hexagonal Bi1 Ca1 Cu1 [P6$_3$/mmc, #194] by DFT (r2SCAN) -> formation enthalpy -0.57 eV atom⁻¹
trigonal Cl9 P1 S1 [P3, #143] by r²SCAN+D4 -> theoretical density 1.54 g/cm3
NdBi2AuO4 [P4/mmm] by DFT (r2SCAN) -> theoretical density 9.73 g/cm3, decomposition energy ΔE$_d$ (compound minus competing phases) 76 meV/atom
trigonal Ge2 Hf7 O18 [P321, #150] by hybrid DFT (HSE06) -> total magnetic moment per atom 0.00 μB/atom
hexagonal Ge1 Lu1 Zn1 [P6$_3$/mmc, #194] by DFT (r2SCAN) -> total magnetic moment per atom 0.00 μB/atom
CoCrO2(OH)2 [Pmc21] by DFT (r2SCAN) -> formation enthalpy -1.56 eV atom⁻¹
hexagonal Mg3 Rh1 [P6$_3$/mmc, #194] by DFT (r2SCAN) -> volume per atom 17.4 Å³/atom [observed: Mg3 Rh1 (P63cm): volume 18.62 Å³/atom (diffraction)]
trigonal Ca1 F6 Fe1 Mg1 [P312, #149] by DFT (r2SCAN) -> volume per atom 12.9 Å³/atom
orthorhombic beryllium silicate (Be$_2$SiO$_4$) [Pnnm, #58] by DFT (r2SCAN) -> bulk modulus 249 GPa [observed: Be2SiO4 (R-3): bulk modulus 212.8 GPa (isotropic average of measured elastic constants)]
Rb2LiTc2O8 [C2] by DFT (r2SCAN) -> theoretical density 3.70 g/cm3, decomposition energy ΔE$_d$ (compound minus competing phases) 77 meV/atom, cohesive energy 4.76 eV atom⁻¹
monoclinic Cs4 Fe3 I5 O24 [P2/m, #10] by r²SCAN+U -> formation enthalpy -0.95 eV atom⁻¹
monoclinic F2 Mn1 Na2 O4 S1 [C2/m, #12] by DFT (r2SCAN) -> formation enthalpy -2.23 eV atom⁻¹
lithium niobite (LiNbO$_2$) by DFT (r2SCAN) -> theoretical density 5.75 g/cm3, decomposition energy ΔE$_d$ (compound minus competing phases) -116 meV/atom, cohesive energy 6.03 eV atom⁻¹
MnV2O5 [C2/c] by PBE+U -> maximum atomic magnetic moment μ$_{max}$ 4.16 μ_B, spontaneous magnetization 0.92 T, magnetic energy difference ΔE = E$_{other}$ − E$_{FM}$ (lowest-energy other order) 7 meV per magnetic atom
CsBF4 [Pnma] by DFT (r2SCAN) -> theoretical E$_{gap}$ 8.71 eV
B2 NbRu [Pm-3m] by DFT (r2SCAN) -> maximum atomic magnetic moment μ$_{max}$ 0.43 μ_B, spontaneous magnetization 0.18 T, absolute DOS spin polarization at E$_F$ 50 %, magnetic energy difference ΔE = E$_{other}$ − E$_{FM}$ (lowest-energy other order) 17 meV per magnetic atom